Simulation summary

With SCAN, we obtain for Cs1 H6 K1 O6 Sn1 (R3) a theoretical electronic band gap of 4.34 eV.
Calculations on Ga6Al2NAs7 (P3m1) with PBEsol yield a theoretical electronic band gap of 0.00 eV.
Calculations on tellurium (Pm3̄m) ((001) in-plane biaxial strain of -3.6%) with r2SCAN+D3(BJ) yield a theoretical electronic band gap of 0.00 eV. Experiment gives unstrained Te (P3121) a band gap of 0.33 eV.
Calculations on Al1 Ga4 In1 P6 (R3) with GW (G0W0@PBEsol) yield a theoretical electronic band gap of 2.06 eV.